Calculated properties

r²SCAN gives rhombohedral Sc₆Cu₆Be₁₄Zn₃ (space group R3̄m) an average energy of a set of vacancies of 1.75 eV.
r2SCAN+rVV10 gives InAsO4 (space group Cmcm) a volumetric mass density of 5.46 g/cm3, an energy relative to competing phases of 27 meV atom⁻¹ and a cohesive energy (E_coh) of 4.49 eV atom⁻¹.
HSE06 gives TlY2BiO7 (space group P21/c) a calculated smallest direct gap of 2.05 eV.
r²SCAN predicts that the (10-11) surface of Hf2Zr6N (space group P-3m1) has a surface energy of 1.97 J/m².
r2SCAN, against HSE06's band edges gives an oxygen vacancy in monoclinic Ba₂Sr₂HfZr₃O₁₂ (space group Pm) an oxygen vacancy donor level below the conduction band minimum of 0.64 eV.
r2SCAN+rVV10 predicts that triclinic CdIn₆SnTe₈Se₄ (space group P1) has a net magnetization of 0.00 Bohr magnetons per atom.
r²SCAN predicts that monoclinic AcIr₂Si₂ (space group P2₁/c) has a volume per atom of 20.0 A^3/atom.
r²SCAN predicts that orthorhombic SBT (space group Cmc2₁) has a formation enthalpy of -2.60 eV atom⁻¹.
G0W0@r2SCAN (with r2SCAN's spin-orbit coupling added) gives Sn3SiO5 (space group P21) a calculated direct bandgap Eg,dir (G0W0 with SOC) of 3.24 eV and a calculated G₀W₀+SOC gap difference Eg(direct) − Eg(fundamental) of 0.32 eV.
r2SCAN+U+rVV10 gives orthorhombic NaNi₂AlO₆ (space group Pmm2) a modulus of rigidity of 40 GPa and a tensile modulus of 101 GPa.
r²SCAN gives the (21-30) surface of ScNi4Si (space group P63/mmc) (no spin) a surface energy of 2.07 J/m².
r2SCAN+rVV10 gives fcc calcium metal (space group Fm3̄m) a net magnetization of 0.00 Bohr magnetons per atom.
r2SCAN+rVV10 predicts that trigonal Mg₇O₆(OH)F (space group P3̄m1) has a volume per atom of 9.1 A^3/atom.
r²SCAN gives cubic Sc₃Al₅O₁₂ (space group Ia3̄d) a volume per atom of 9.9 A^3/atom.
r²SCAN predicts that Yb2ScTaO6 (space group R3) has a volume per atom of 12.5 A^3/atom.
r²SCAN predicts that Th3PuTiN5 (space group Imm2) (remark: the magnetic order is undecided) has a maximum on-site magnetic moment of 4.29 μ_B, a saturation magnetic polarisation Js of 0.00 T, a magnitude of the spin polarisation P at the Fermi energy of 0.00 % and an energy advantage of parallel spin alignment over the best alternative arrangement of -4 meV per magnetic atom.
HSE06 gives La2PdO4 (space group I41/acd) a volume per atom of 15.0 A^3/atom. As measured, La2PdO4 (I4/mmm) has a volume of 14.82 Å³/atom (diffraction).
r2SCAN+rVV10 predicts that rhombohedral Tl₃SbS₃ (space group R3m) has a formation enthalpy of -0.43 eV atom⁻¹.
PBEsol gives tetragonal HfZr₂Pd₂ (space group P4/nmm) a net magnetization of 0.00 Bohr magnetons per atom.
r2SCAN+U+rVV10 predicts that monoclinic MnHAsO₄·H₂O (space group P2₁) has a maximum on-site magnetic moment of 4.25 μ_B, a saturation magnetic polarisation Js of 0.00 T and an energy advantage of parallel spin alignment over the best alternative arrangement of -4 meV per magnetic atom.
r²SCAN gives hexagonal CsTh₂Te₃ (space group P6₃/mmc) a formation enthalpy of -1.31 eV atom⁻¹.
r²SCAN gives TaO2I (space group Cmcm) a calculated band gap Eg of 0.94 eV.
r²SCAN gives Cu3GaAl8O15 (space group Cm) a volume per atom of 9.7 A^3/atom.
r2SCAN+rVV10 predicts that trigonal Mg₄Sn₂Te₃I₆ (space group P3̄m1) has a net magnetization of 0.00 Bohr magnetons per atom.
r²SCAN gives tetragonal AgCuCdGaS₄ (space group I4̄) a volumetric mass density of 4.69 g/cm3, an energy relative to competing phases of 63 meV atom⁻¹, a cohesive energy (E_coh) of 3.34 eV atom⁻¹ and a density of states at the Fermi energy of 0.59 per eV per atom.
r²SCAN gives a (013) slab of monoclinic RhPt₃Sb₄ (space group P2/m) a surface energy of 0.77 J/m².
r²SCAN predicts that PbMgO3 (space group R-3) has a net magnetization of 0.00 Bohr magnetons per atom.
r2SCAN+U gives rhombohedral Ba₂NiNbO₆ (space group R3m) a relative mass loss Δm/m0 for the first O₂ release step of 1.5 %.
r²SCAN predicts that monoclinic LaNb₂O₆ (space group C2/m) has a formation enthalpy of -3.14 eV atom⁻¹.
the study of adsorption in HSE06+D4 (starting from r2SCAN's structures) predicts that a (111) slab of tetragonal NiCuZn₂ (space group P4/mmm) has an energy of adsorption of hydrogen from D4-corrected HSE06 of -0.51 eV, a CH₃ adsorption energy (HSE06+D4) of 0.66 eV and a HSE06-D4 adsorption energy of H relative to that of CH₃ of -1.17 eV.
r2SCAN+rVV10 predicts that a (011̄3) slab of trigonal CaPbMgTe₃ (space group P3m1) has a surface energy of 0.46 J/m².
r2SCAN+rVV10 predicts that CuInTiS4 (space group P4122) has a modulus of rigidity of 36 GPa and a tensile modulus of 96 GPa.